Computed values

Ce3Te4 [I-43d] by HISS (remark: doubtful: the run may have ended in a false, metastable or unconverged electronic or spin state) → largest on-site spin moment 1.260 μ_B; vs measured: ordered moment = 0.66 μB (for Ce, 1.5 K, neutron powder diffraction)
NiCO5 [P1], spins up-down-up-down by r²SCAN+rVV10 → largest on-site spin moment 1.482 μ_B, relative energy E_rel (ferromagnetic start = 0) 0.407 meV per Ni atom
Rb2UBr6 [Fm-3m] by HSE06 → largest on-site spin moment 1.958 μ_B
VAu3 [P63/mmc] by rSCAN → largest on-site spin moment 2.582 μ_B